DFT results

ZrTa3H4 in P2/m / r²SCAN / highest Γ-point phonon frequency without LO–TO splitting 1520 cm-1 / wavenumber of the softest optical phonon 122 cm-1 / ν(H) for oscillation in unison with its own images 1321 cm-1
CaGa2Br5Cl in P1 / r2SCAN+rVV10 / highest Γ-point phonon frequency without LO–TO splitting 333 cm-1 / position of the strongest Raman peak between 120 and 400 cm⁻¹ 176 cm-1 / Raman efficiency of the most intense line between 120 and 400 cm⁻¹ 226.7 10⁻⁹ per cm and steradian / total Raman scattering efficiency in the 120–400 cm⁻¹ range (excluding LO modes) 550.0 10⁻⁹ per cm and steradian / area of the most intense Raman band in the 120–400 cm⁻¹ range as a percentage of the full-spectrum area 23 %
Li2LaPd in Cmcm / r²SCAN / highest Γ-point phonon frequency without LO–TO splitting 371 cm-1 / wavenumber of the softest optical phonon 42 cm-1 / ν(La) for oscillation in unison with its own images 71 cm-1
Li6SrRh2 in P6/mmm / r²SCAN / highest Γ-point phonon frequency without LO–TO splitting 529 cm-1 / wavenumber of the softest optical phonon 56 cm-1 / ν(Sr) for oscillation in unison with its own images 69 cm-1
SrNb2O6 in C2/m / r²SCAN / highest Γ-point phonon frequency without LO–TO splitting 858 cm-1 / position of the strongest Raman peak between 120 and 400 cm⁻¹ 134 cm-1 / Raman efficiency of the most intense line between 120 and 400 cm⁻¹ 227.6 10⁻⁹ per cm and steradian / total Raman scattering efficiency in the 120–400 cm⁻¹ range (excluding LO modes) 697.3 10⁻⁹ per cm and steradian / integrated intensity of the strongest Raman peak between 120 and 400 cm⁻¹ relative to the total above 50 cm⁻¹ (LO modes excluded) 15 %
TaH2 in P-3m1 / r²SCAN / highest Γ-point phonon frequency without LO–TO splitting 1521 cm-1 / wavenumber of the softest optical phonon 124 cm-1 / hydrogen vibration frequency with the remaining atoms frozen 1245 cm-1
K2Mg(TeO3)2 in R-3m / r²SCAN / highest Γ-point phonon frequency without LO–TO splitting 774 cm-1
ScIrH3 in Cmcm / r²SCAN / highest Γ-point phonon frequency without LO–TO splitting 1962 cm-1 / wavenumber of the softest optical phonon 117 cm-1 / ν(H) for oscillation in unison with its own images 1201 cm-1
SrPt5 in P6/mmm / r²SCAN / highest Γ-point phonon frequency without LO–TO splitting 207 cm-1 / wavenumber of the softest optical phonon 64 cm-1 / ν(Sr) for oscillation in unison with its own images 117 cm-1
tetragonal LaNbO4 / r²SCAN / highest Γ-point phonon frequency without LO–TO splitting 807 cm-1 / position of the strongest Raman peak between 120 and 400 cm⁻¹ 305 cm-1 / Raman efficiency of the most intense line between 120 and 400 cm⁻¹ 257.5 10⁻⁹ per cm and steradian / total Raman scattering efficiency in the 120–400 cm⁻¹ range (excluding LO modes) 738.9 10⁻⁹ per cm and steradian / area of the most intense Raman band in the 120–400 cm⁻¹ range as a percentage of the full-spectrum area 21 % [experiment: LaNbO4 (monoclinic fergusonite, C2/c): highest zone-centre phonon = 803.4 cm⁻¹ (powder, 300 K, Raman spectroscopy)]
Lu2ScRhC4 in Immm / r²SCAN / highest Γ-point phonon frequency without LO–TO splitting 1093 cm-1 / wavenumber of the softest optical phonon 126 cm-1 / root-mean-square vibrational frequency 440 cm-1
NaBaAlF6 in F-43m / r²SCAN / highest Γ-point phonon frequency without LO–TO splitting 597 cm-1 / wavenumber of the most intense infrared absorption band 597 cm-1 / strength of the most intense infrared absorption line normalised to the summed strength of all lines 56 % / IR intensity of the strongest mode 1224 km/mol per formula unit / total integrated infrared absorption intensity per unit volume 16.86 km/mol per Å³